Within r2SCAN meta-GGA, Au3Cu (space group Pmmn) (+1.6% biaxial strain in the (001) plane) is found to have a mean atomic volume of 16 Å^3/atom. Measurements on unstrained Au3Cu (Pm-3m) find a volume of 15.58 Å³/atom (diffraction).
CS2 (space group P4_2/mnm) (pressurized to 2 GPa) was studied in DFT-LDA, where its CBM effective mass equals 0.64 m_e.
CHfN3Zr3 (space group P4/mmm) was studied in r²SCAN+SOC, where its density of states within about 0.2 eV of the Fermi energy equals 0.278 states/eV per atom.
Within DFT (PBEsol), CoF6Pt (space group P-31c) (remark: without LO-TO splitting) is found to have an ω_max(Γ) of 563 1/cm.
Nb2AlGa (space group P2/c) was studied in DFT-LDA (remark: doubtful: it includes the strain energy of another functional's geometry), where its formation energy from the elements equals -0.3 eV atom⁻¹.
Within PET-OMAD-S (machine-learned potential), MgSSnTe (space group P4/mmm) (pressurized to 2 GPa) is found to have a mean atomic volume of 24 Å^3/atom.
Al2C2MnV3 (space group P3m1) was studied in SCAN+rVV10, where its calculated energy gap equals 0.0 eV.
Within MACE-MPA-0 (machine-learned potential), Au2Pd6W (space group C2/m) is found to have a compression modulus of 178 GPa.
CsK2MnO4 (space group I-42m) was studied in RS-DDH, where its calculated energy gap equals 5.2 eV.
Within DFT (PBEsol), O3Sb2 (space group P6_3mc) (pressurized to 12 GPa) is found to have a CBM effective mass of 0.27 m_e.
Within r2SCAN meta-GGA, AlCuTe4Zn2 (space group C2) is found to have a mean atomic volume of 28 Å^3/atom.
Within DFT (PBEsol), BaNiSe3 (space group P6_3/mmc) is found to have a crystallographic density Dx of 6.270 g/cm3, a mean nearest-neighbour distance of 2.591 Å, an a-axis lattice constant of 6.563 Å, a c lattice constant of 6.147 Å and a ⟨dNN⟩ (Se site, 2-fold coordination) of 2.418 Å.
MgPb4S3Se2 (space group R3m) was studied in MACE-MPA-0 (machine-learned potential) (remark: without LO-TO splitting), where its ω_max(Γ) equals 283 1/cm.
Ge2W (space group P6_222) was studied in r2SCAN meta-GGA, where its a-axis lattice constant equals 4.809 Å, its c lattice constant equals 6.774 Å, its crystallographic density Dx equals 12.08 g/cm3, its mean nearest-neighbour distance equals 2.649 Å and its minimum W–neighbor distance d_min equals 2.652 Å. When Ge2W (MoSi2 type, I4/mmm) is measured, the density is 12.1 g/cm³ (X-ray density, Ge-rich limit of homogeneity range, X-ray powder diffraction).
GeHfO3 (space group Pm-3m) (pressurized to 12 GPa) was studied in HSE06 hybrid DFT, where its calculated lowest direct band-gap energy E_dir equals 2.866 eV.
MgNTi3 (space group Pm-3m) was studied in RPA@PBEsol (remark: doubtful: it includes the strain energy of another functional's geometry), where its formation energy from the elements equals -0.7 eV atom⁻¹.
Within r2SCAN meta-GGA, ordered Ba0.5Sr0.5LiSb (space group P-3m1) is found to have a formation energy from the elements of -1.1 eV atom⁻¹.
AsInSeZn (space group R3m) (+4.5% (0001) biaxial strain) was studied in SevenNet-0 (machine-learned potential), where its strain energy Es equals 25.21 meV/atom and its average in-plane normal stress (+ tensile, − compressive) equals 3.077 GPa.
In2Al3PAs4 (space group Imm2) (+3% biaxial strain in the (001) plane, other dimensions held) was studied in DFT (PBEsol) (remark: doubtful), where its mean electronic dielectric constant ε∞ equals 12.15 and its polarization-averaged long-wavelength refractive index equals 3.485.
HfPtVS6 (space group P312) was studied in vdW-DF-C09, where its net spin moment equals 0.1 μ_B/atom.
Within GLLB-SC, Xe (space group P6_3/mmc) (pressurized to 8 GPa) is found to have a calculated energy gap of 9.2 eV. In the lab, Xe (solid) at ambient pressure shows a band gap of 9.28 eV (Wannier exciton series limit, exciton absorption spectra).
CrRh2Ni9 (space group P4/mmm) was studied in DFT (PBEsol), where its net spin moment equals 0.3 μ_B/atom.
Within WC, Bi2Ir2O7 pyrochlore (+1.5% (111) biaxial strain, out-of-plane dimension fixed) is found to have a calculated energy gap of 0.0 eV. When unstrained Bi2Ir2O7 (Fd-3m) is measured, the band gap is 0 eV (a metal, no gap).
Ge3Mo4Ti (space group I4/mmm) (using the TiRu4Ge3 cell parameters) was studied in HSE06 hybrid DFT, where its density of states within about 0.2 eV of the Fermi energy equals 0.604 states/eV per atom, its shear modulus (VRH average) equals 86.81 GPa, its VRH Young's modulus equals 238.7 GPa, its C11 equals 513.0 GPa, its C12 equals 136.3 GPa and its C13 equals 297.0 GPa.